[MVS] OsAlCl6 [R-3m], at the lattice parameters of OsTlCl6: calculated E_gap = 0.24 eV
[HISS] 1T-PdSe2 [P-3m1], +2.25% [0001]/[1-100] shear strain: calculated E_gap = 0.00 eV; vs measured: unstrained PdSe2 (layered pentagonal, Pbca): band gap = 0.49 eV (300 K, photoconductor spectral response)
[AM05] NiAs-type MgSe [P63/mmc], +1.5% biaxial strain in the (0001) plane: calculated E_gap = 2.13 eV; vs measured: unstrained MgSe (zinc blende, F-43m): band gap = 4.05 eV (300 K)
[optB88-vdW] AgInAu2 [Pmm2]: calculated E_gap = 0.00 eV
[HSE06] SnGe3C4 [Amm2]: calculated E_gap = 2.79 eV
[AM05] YTiAu2Ge2 [P3m1], at the lattice parameters of YScAu2Ge2: calculated E_gap = 0.00 eV
[DSH] layered perovskite K2SrTa2O7, at a pressure of 9 GPa: calculated E_gap = 5.12 eV; vs measured: K2SrTa2O7 (I4/mmm): optical gap = 3.8 eV (roughly, at an unstated temperature, by diffuse reflectance, on a powder)
[optB86b-vdW] Ti2Mo [Fmmm], on the lattice of V2Mo: calculated E_gap = 0.00 eV
[r2SCAN] Au4Ag2ZnCd [I4/mmm], +3% uniaxial strain along [110], other dimensions held: calculated E_gap = 0.00 eV
[HISS] TlHIBr [Ima2]: calculated E_gap = 2.85 eV
[HSE06+D3(BJ)] In3Te4 [R-3m], uniaxial strain ε = -1.5% along [1-100]: calculated E_gap = 0.00 eV
[HSE06] Pb2SeS [P4mm]: calculated E_gap = 0.65 eV; vs measured: PbS0.5Se0.5 (alloy, Fm-3m): band gap = 0.33 eV (300 K)